Calculated properties

formula, symmetry, measured, theory, result
Sn4Cd2S3Te3, P2/m, -, r2SCAN, density 5.875 g/cm³; mean distance to the nearest neighbour 2.811 Å; lattice constant a 7.403 Å; lattice constant b 4.273 Å; lattice constant c 10.53 Å; β of the conventional cell 90.29 °
Ba4Hf3RuO12, "P4/mmm, no. 123", -, r2SCAN, density 8.121 g/cm³; mean distance to the nearest neighbour 2.220 Å; lattice constant a 4.134 Å; lattice constant c 16.48 Å; mean distance from the Ru site to its 4 nearest neighbours 2.028 Å
Mg8Pt4Pd2ZnCu, "P2/m, no. 10", -, r2SCAN, density 8.732 g/cm³; mean distance to the nearest neighbour 2.706 Å; lattice constant a 7.749 Å; lattice constant b 4.430 Å; lattice constant c 7.761 Å; β of the conventional cell 110.0 °
InYTe2, "P4/mmm, no. 123", -, r2SCAN, density 6.268 g/cm³; mean distance to the nearest neighbour 3.337 Å; lattice constant a 3.872 Å; lattice constant c 8.111 Å; mean distance from the Te site to its 7 nearest neighbours 3.388 Å
Ba2Ir3Pt, "C2/c, no. 15", -, r2SCAN, density 14.09 g/cm³; mean distance to the nearest neighbour 2.913 Å; lattice constant a 9.650 Å; lattice constant b 5.656 Å; lattice constant c 9.675 Å; β of the conventional cell 110.9 °
SiSn, P63mc, -, r2SCAN, density 4.487 g/cm³; mean distance to the nearest neighbour 2.600 Å; lattice constant a 4.237 Å; lattice constant c 6.991 Å; mean distance from the Sn site to its 4 nearest neighbours 2.603 Å
TlSe-type thallium indium selenide, -, "density 7.18 g/cm³ (tetragonal, single crystal, 293 K), a = 8.075 Å", r2SCAN, density 6.863 g/cm³; mean distance to the nearest neighbour 2.831 Å; lattice constant a 8.178 Å; lattice constant c 6.905 Å; mean distance from the Se site to its 2 nearest neighbours 2.624 Å
Pd2Ge, "P6_3/mmc, no. 194", "Pd2Ge (Fe2P type, P-62m): density 10.69 g/cm³ (X-ray density)", r2SCAN, density 10.56 g/cm³; mean distance to the nearest neighbour 2.590 Å; lattice constant a 4.283 Å; lattice constant c 5.650 Å; mean distance from the Ge site to its 11 nearest neighbours 2.741 Å
CuGa2SbSe2, "I-4m2, no. 119", -, r2SCAN, density 5.516 g/cm³; mean distance to the nearest neighbour 2.479 Å; lattice constant a 4.116 Å; lattice constant c 17.15 Å; mean distance from the Sb site to its 4 nearest neighbours 2.599 Å
Ti3Ir2NiIn2Si, "Amm2, no. 38", -, r2SCAN, density 9.971 g/cm³; mean distance to the nearest neighbour 2.531 Å; lattice constant a 3.034 Å; lattice constant b 12.51 Å; lattice constant c 7.412 Å; mean distance from the In site to its 12 nearest neighbours 2.908 Å
Hg2BeSeTe2, "P3m1, no. 156", -, r2SCAN, density 7.029 g/cm³; mean distance to the nearest neighbour 2.587 Å; lattice constant a 4.328 Å; lattice constant c 10.84 Å; mean distance from the Be site to its 4 nearest neighbours 2.520 Å
ZrPt2SSe5, "Cm, no. 8", -, HSE06+D3, density 7.461 g/cm³; mean distance to the nearest neighbour 2.495 Å; lattice constant a 18.44 Å; lattice constant b 3.695 Å; lattice constant c 5.936 Å; β of the conventional cell 91.78 °